Calculated properties

## K3O4Br (No. 139)
DFT (r2SCAN) results
calculated Eg: 0.0 eV

## Pd3Zn (No. 139)
HSE12s results
calculated Eg: 0.0 eV

## Au2Sn3In (No. 187)
SOGGA results
calculated Eg: 0.0 eV

## Sr2CaMg6Sb6 (P-31m)
hybrid DFT (HSE06) results
calculated Eg: 1.5 eV

## YTeH (P-6m2)
DD-RSH-CAM results
calculated Eg: 2.2 eV

## Zn6TiO8 (Fm-3m), +0.75% uniaxial strain along [111]
HISS results
calculated Eg: 4.3 eV

## Mo4AlSiN2 (No. 187), lattice parameters set to Ti4AlSiN2 values
r²SCAN+rVV10 results
calculated Eg: 0.0 eV

## Na2HgCl4 (disodium tetrachloromercurate) (No. 65)
hybrid DFT (HSE06) results
calculated Eg: 3.8 eV

## CdI2-type hafnium(IV) selenide, (0001)-plane biaxial strain: +1.5%, cell clamped out of plane
TASK results
calculated Eg: 1.4 eV
measured: unstrained HfSe2 (P-3m1): band gap 1.31 eV (20 K, transmittance and thermoreflectance)

## Co2Pt3Cu (No. 123)
hybrid DFT (HSE06) results
calculated Eg: 0.0 eV

## TaW (No. 25)
HISS results
calculated Eg: 0.0 eV

## Sr3PbSe4 (No. 123), biaxial ε∥ = +1%, (001) plane
DFT (r2SCAN) results
calculated Eg: 1.7 eV

## AlInGaBAs4 (No. 6)
HSEsol results
calculated Eg: 0.9 eV

## CdHgSe2 (P3m1)
MN12-SX results
calculated Eg: 0.5 eV

## SnPb3SSe3 (Pmm2)
HISS results
calculated Eg: 0.2 eV

## Nb2WAl (No. 225)
hybrid DFT (HSE06) results
calculated Eg: 0.0 eV

## NaCl-type strontium monoxide
SCAN results
calculated Eg: 3.8 eV
measured: band gap 5.7 eV

## Cd2HfSnO6 (No. 146), biaxial ε∥ = +3%, (0001) plane
LC-ωPBE results
calculated Eg: 8.7 eV

## Mg3RhGa2 (No. 71)
HSEsol results
remark: doubtful: it relaxed to a cell whose proportions differ from the given one's by over 8%
calculated Eg: 0.0 eV

## 3R-MoSe2 (R3m), +2.4% biaxial strain in the (0001) plane, other dimensions held
DFT (LDA) results
calculated Eg: 0.7 eV
measured: MoSe2 (3-layer polytype, R3m): optical gap 1.51 eV (nanostructure, 2 layers, photoluminescence)

## FeCoNi2 (No. 123)
DFT (r2SCAN) results
calculated Eg: 0.0 eV

## Ge3S4Te2 (No. 156), lattice parameters set to Sn3S4Te2 values
hybrid DFT (HSE06) results
calculated Eg: 0.0 eV

## Ag2CdSiSe3Te (No. 8)
DD-PBE0 results
calculated Eg: 1.1 eV

## TiMo3Si2C6 (P3m1), -1.5% uniaxial strain along [0001]
DFT (LDA) results
calculated Eg: 0.0 eV

## K2BrCl (P-6m2)
DFT-PBEsol results
calculated Eg: 4.5 eV

## Zr2Ti2GeSi (No. 99), biaxial ε∥ = +1%, (001) plane
DFT-PBEsol results
calculated Eg: 0.0 eV

## NaAgHgGeSSe3 (No. 1)
DSH+SOC results
calculated Eg: 1.6 eV

## Cd6SeTe5 (Pmm2)
hybrid DFT (HSE06) results
calculated Eg: 1.4 eV

## AuIn (No. 141)
hybrid DFT (HSE06) results
calculated Eg: 0.0 eV
measured: AuIn (phase not stated): band gap 0 eV (a metal, no gap)

## Zn7S6Te (No. 44)
DD-PBE0 results
calculated Eg: 1.9 eV

## Zr2MgAl (No. 47)
DFT-PBEsol results
calculated Eg: 0.0 eV

## Ba2AlTaO6 (Fm-3m)
DSH results
calculated Eg: 6.4 eV